DFT results

## barium iridium fluoride (BaIrF$_{6}$) (space group R-3m)
PBEsol results
volume per atom: 15 A^3/atom
experiment: BaIrF6 (R-3): volume = 14.38 Å³/atom (293 K, diffraction)

## C$_{34}$H$_{22}$S$_{4}$ (space group C2/m), under an applied pressure of 1.5 GPa
SCC-DFTB+LJ (tight binding) results
calculated minimum vertical band gap: 0.915 eV

## ordered HgSe$_{0.125}$Te$_{0.875}$ (space group Pmm2)
LDA results
remark: doubtful: it includes the strain energy of another functional's geometry
formation enthalpy: -0.1 eV/atom

## calcium ferrite-type CaAl2O4 (space group Pnma), at 16 GPa
LC-ωPBE results
calculated E$_{gap}$: 12.7 eV

## intermetallic Fe$_{6}$CoNi$_{3}$ (space group P4mm)
PBEsol results
lattice constant a: 2.451 Å
c-axis lattice parameter: 18.06 Å
density: 8.731 g/cm3
average distance from each atom to its closest neighbor: 2.451 Å

## In2GaP3 (space group Immm), on the lattice of In2GaAs3
HSE06 results
calculated E$_{gap}$: 0.0 eV

## ordered NbMnRuAl$_{0.75}$Ga$_{0.25}$ (space group P-43m)
optB88-vdW results
D(E) averaged from about 0.4 eV below to about 0.4 eV above E$_{F}$: 0.873 states/eV per atom
degree of spin polarisation around E$_{F}$: -59.66 %
maximum local spin moment: 0.922 μB

## Li$_{2}$CdGeS$_{4}$ (space group I-42m)
r²SCAN results
calculated minimum vertical band gap: 2.773 eV
experiment: Li2CdGeS4 (Pmn21): band gap = 3.1 eV